Calculations on wolframite-type ScNbO4 (space group P2/c) with GGA-PBEsol yield an E_f of -3.16 eV/atom. With GGA-PBEsol, we obtain for NaSr2LaSe4 (space group P2/m) an orientationally averaged effective hole mass (harmonic average) of 0.613 m₀, a G_Hill of 26.71 GPa, a Hill-averaged Young's modulus of 66.86 GPa, a ν_H of 0.252 and a longitudinal sound velocity v_l (polycrystalline) of 4.119 km s⁻¹. Calculations on tetragonal MgO (space group P4₂/mnm, No. 136) with BEEF-vdW yield a volume of 12.8 Å^3/atom. In experiments on MgO (Fm-3m), the volume is 9.35 Å³/atom (300 K, diffraction). With r²SCAN+D3(BJ), we obtain for monoclinic LaGaSe₂ (space group P2₁, No. 4) a calculated VBM–CBM gap of 0.95 eV. Calculations on In3AlAsSb3 (space group P3m1) with GGA-PBEsol yield a volume of 31.6 Å^3/atom. With HSE, we obtain for tetragonal Ta₂CrIr (space group P4/mmm, No. 123) a calculated VBM–CBM gap of 0.00 eV. With HSEsol, we obtain for tetragonal Al₃NAs₂ (space group I4̄m2, No. 119) a calculated minimum direct band gap of 0.938 eV. Calculations on monoclinic TeO₂ (space group C2, No. 5) (under biaxial strain of -3% in the (100) plane) with r²SCAN+SOC yield a volume of 15.6 Å^3/atom. As measured, unstrained TeO2 (P41212) has a volume of 14.70 Å³/atom (diffraction).